rhombohedral Bi2PdHfO6 in R-3m
functional: r²SCAN+rVV10
average volume per atom: 14.5 Å^3/atom

cubic CoNi3Be4 in Im-3m
functional: r2SCAN
average volume per atom: 8.6 Å^3/atom

cubic RbSrBi6 in Fm-3m
functional: r²SCAN+rVV10
average volume per atom: 32.1 Å^3/atom

tetragonal CoAl2Se4 in P-421m
functional: r²SCAN+rVV10
average volume per atom: 23.3 Å^3/atom

Bi4TeS5 in Pmn21
functional: r²SCAN+rVV10
average volume per atom: 26.8 Å^3/atom

Sr2InAlO5 in Pbcm
functional: r2SCAN
average volume per atom: 14.2 Å^3/atom

triclinic BiRuO4 in P-1
functional: HSE06
average volume per atom: 14.7 Å^3/atom

PtIr2O6 in P42/mnm
functional: r2SCAN
average volume per atom: 10.7 Å^3/atom

triclinic Sc2ZrSnO6 in P1
functional: r2SCAN
average volume per atom: 12.6 Å^3/atom

zincblende GaBi, NM calculation
functional: r²SCAN+rVV10
average volume per atom: 31.5 Å^3/atom

tetragonal MoGe3P5 in P4/nmm
functional: r²SCAN+rVV10
average volume per atom: 16.4 Å^3/atom

orthorhombic K4(OCN)Br3 in Pnma
functional: SCAN
average volume per atom: 29.0 Å^3/atom

ZrO2 in I4/m
functional: r2SCAN
average volume per atom: 16.2 Å^3/atom
measured: ZrO2 (P21/c): volume 11.73 Å³/atom (298 K, diffraction)

BaV2OTe2 in P4/mmm
functional: r²SCAN+rVV10
average volume per atom: 22.7 Å^3/atom

NdRu2O5 in Pbam
functional: r2SCAN
average volume per atom: 12.1 Å^3/atom

tetragonal MgTe in P4/nmm, NM calculation
functional: r²SCAN+rVV10
average volume per atom: 31.4 Å^3/atom
measured: MgTe (P63mc): volume 33.00 Å³/atom (diffraction)